trigonal MoSSe3W (space group P3m1) was studied in GW (G0W0 from LDA) (remark: doubtful), where its computed band gap equals 1.20 eV.
Within DFT (PBE), ilmenite NaBiO3 (space group R-3) is found to have a volume of 15.5 Å³ per atom. Experimentally, it has a volume of 14.30 Å³/atom (diffraction).
In2PAs (space group P-4m2) was studied in PBEsol+D3(BJ)-ATM, where its volume equals 26.0 Å³ per atom.
Within HSEsol, CdSiP2 (space group P-4m2) (at 2 GPa) is found to have a computed band gap of 1.14 eV. In experiments on CdSiP2 (I-42d) at ambient pressure, the band gap is 2.2 eV.
Within r2SCAN meta-GGA, a sheet of MoW3Se8 (+3% biaxial strain in its plane) is found to have an ionization energy of 5.44 eV.
trigonal CHfN2Ti2 (space group P3m1) was studied in DFT (PBE), where its lattice constant a equals 3.113 Å, its lattice constant c equals 7.558 Å, its density equals 8.229 g/cm³ and its mean distance to the nearest neighbour equals 2.172 Å.
AuCu3-type Sn3Th was studied in r2SCAN meta-GGA, where its lowest optical phonon at the zone centre (negative if imaginary) equals 71.10 cm⁻¹.
Within GFN1-xTB (tight binding), tetragonal CGe4Si5 (space group I-4m2) (+2% biaxial strain in the (001) plane, other dimensions held) is found to have an energy relative to the unstrained cell of 10.31 meV/atom and a mean in-plane stress, positive in tension of 3.967 GPa.
Within DFT (PBEsol), monoclinic ClO8Pb2Se2V (space group P2_1) (at 6 GPa) (remark: doubtful) is found to have a hole mass (harmonic mean over directions) of 4.670 m_e.
Within PBE+D3(BJ), rhombohedral Mo2S3Se (space group R3m) is found to have a lattice constant a of 3.184 Å, a lattice constant c of 36.46 Å, a density of 5.714 g/cm³ and a mean distance to the nearest neighbour of 2.422 Å.
Within MACE-MPA-0 (machine-learned potential), tetragonal N2NbZr (space group P4/mmm) (+3.6% biaxial strain in the (001) plane) is found to have a volume of 12.2 Å³ per atom.
Within PBE+D3(BJ), orthorhombic Mo3S8W (space group Imm2) (+1.5% uniaxial strain along [001]) is found to have a longest distance from S to its first shell of neighbours of 2.419 Å and a mean transverse strain of -0.260 %.